DFT results

Q: What does GGA-PBE give for monoclinic GaB5P6 (Cm) ((001) biaxial strain, ε∥ = +1.5%, ε⊥ = 0)?
A: The calculated energy band gap is 0.19 eV.

Task: estimate the r²SCAN result for orthorhombic ScPb2NbO6 (Pmm2) (uniaxial [010] strain of +0.5%).
Answer: calculated energy band gap 2.74 eV
As measured, unstrained ScPb2NbO6 (alloy, Pm-3m) has a band gap of 3.2 eV (optical absorption edge).

Q: What does MACE-MPA-0 (machine-learned potential) give for orthorhombic WVO4 (Cmmm) (+1% (010) biaxial strain) (remark: doubtful: it relaxed to a cell whose proportions differ from the given one's by over 8%)?
A: The energy difference ΔE with respect to the unstrained lattice is 3.125 meV/atom and the direction-averaged in-plane stress σip (positive for tension) is 4.266 GPa.

Q: What does HSE06@PBE give for β-Ge3N4 (P63/m) (uniaxial [0001] strain of +0.8%)?
A: The calculated energy band gap is 3.23 eV.

Q: What does MACE-MPA-0 (machine-learned potential) give for Co3NiCu3Zn (P-6m2) (at 8 GPa)?
A: The cell volume per atom is 11.1 Å3/atom.

Q: What does MACE-MPA-0 (machine-learned potential) give for trigonal ordered Mg0.5Zn0.5S0.75Se0.25 (P3m1)?
A: The heat of formation is -1.09 eV per atom.

Task: estimate the GGA-PBE result for orthorhombic ordered Ba0.5Sr0.5TiO3 (Imm2) (+1.5% (001) biaxial strain).
Answer: energy difference ΔE with respect to the unstrained lattice 5.250 meV/atom and direction-averaged in-plane stress σip (positive for tension) 4.465 GPa

Q: What does GGA-PBEsol give for orthorhombic Pb3HfZr2S9 (Cmmm)?
A: The electron band mass is 0.29 m0.

Q: What does MACE-MPA-0+D3(BJ) (machine-learned potential) give for tetragonal B3P2As (I-4m2) (uniaxial [100] strain of +1%)?
A: The lowest ω_opt(Γ) (< 0 if imaginary) is 191.9 cm⁻¹.

Task: estimate the HSE03 result for a freestanding sheet of ordered W0.5Mo0.5O3 (+1.5% in-plane biaxial strain).
Answer: calculated energy band gap 2.37 eV

Q: What does GW (G0W0@PBEsol) give for cubic TiPtSi (F-43m) (uniaxial [001] strain of +0.5%)?
A: The calculated energy band gap is 1.25 eV.

Q: What does r²SCAN give for TaWN2 (Cm) (-0.8% biaxial strain in the (001) plane)?
A: The density of states within about 0.4 eV of the Fermi energy is 0.363 states/eV per atom, the energy difference ΔE with respect to the unstrained lattice is 2.757 meV/atom and the direction-averaged in-plane stress σip (positive for tension) is -4.411 GPa.

Q: What does PET-MAD-S 1.6 (machine-learned potential) give for monoclinic ordered Ga0.5Al0.5As (Cm)?
A: The cell volume per atom is 22.9 Å3/atom.

Q: What does GGA-PBEsol give for Sr3ScNbO7 (I4mm) (on the lattice of Sr3GaNbO7)?
A: The average nearest-neighbor distance is 2.084 Å and the ⟨dNN⟩ (Sc site, 5-fold coordination) is 1.987 Å.

Task: estimate the PBE+D3(BJ) result for rhombohedral BiSbSe3 (R3m) (uniaxial [11-20] strain of -1.5%).
Answer: cell volume per atom 27.1 Å3/atom

Task: estimate the GGA-PBEsol result for L12 MgAg3.
Answer: bulk modulus 96 GPa